How well do first-principles methods describe Bi4O5Br2 (P21)?

Volume: calculated: DFT (r2SCAN) 20.49 Å³/atom | expt.: 19.86 Å³/atom (diffraction); 19.79 Å³/atom (diffraction)